1. Janus PtSSe (P3m1), sheet, 1 layer: LDA (remark: doubtful) electron affinity 5.09 eV
2. GeAsSe, neutral antisite Ge on the As sublattice (Ge_As) in a sheet, supercell size: 24 atoms: rSCAN (remark: doubtful) electron affinity 4.90 eV
3. calcium magnesium hydride CaMgH4 (P21/m), (100) surface, 17.3-Å-thick slab: SCAN electron affinity 3.22 eV
4. R-niobium(V) oxide(100) surface, 12.9-Å-thick slab: HSE06@PBE electron affinity 3.63 eV [experiment: Nb2O5 (phase not stated): electron affinity 4.25 eV]
5. rock-salt rubidium chloride(001) surface (Fm-3m), 6.5-Å-thick slab: HSE06@PBE electron affinity 1.03 eV [experiment: RbCl (Fm-3m): electron affinity 0.5 eV (film, photoelectric yield with synchrotron radiation)]
6. In2GaP2As(010) surface (Imm2), 6.1-Å-thick slab: PBEsol electron affinity 4.51 eV
7. 2H-silicon carbide(10-10) surface (P63mc), H-passivated thin film, t = 10.7 Å: r²SCAN electron affinity 2.02 eV
8. bismuth iridium niobium sulfide BiIr2NbS8, sheet: PBEsol (remark: doubtful) electron affinity 5.62 eV
9. indium gallium arsenide InGaAs2 (P3m1), (11-20) surface, 4.2-Å-thick slab: PBE electron affinity 3.64 eV
10. sodium tantalum oxide(11-20) surface (R3c), 8.2-Å-thick slab: rev-vdW-DF2 electron affinity 3.86 eV
11. Sr2MgB2S6(100) surface (C2/m), 9.7-Å-thick slab: PBEsol electron affinity 2.85 eV
12. gamma-lithium aluminum oxide(001) surface, 6.3-Å-thick slab: HSE06@PBE electron affinity 2.16 eV
13. CrPS4 (C2/m), sheet, 2 layers: rev-vdW-DF2 electron affinity 5.25 eV
14. Bi2TeSe2 (C2/m), sheet, 2-layer stack: HSE06 electron affinity 4.68 eV
15. cubic zinc(II) selenide(110) surface, 9.8-Å-thick slab: LDA electron affinity 4.02 eV [experiment: electron affinity 4.12 eV ((110) face, photoemission ionisation energy minus band gap)]
16. Cd2AsBr(11-20) surface (P3m1), 9.0-Å-thick slab: PBE electron affinity 4.29 eV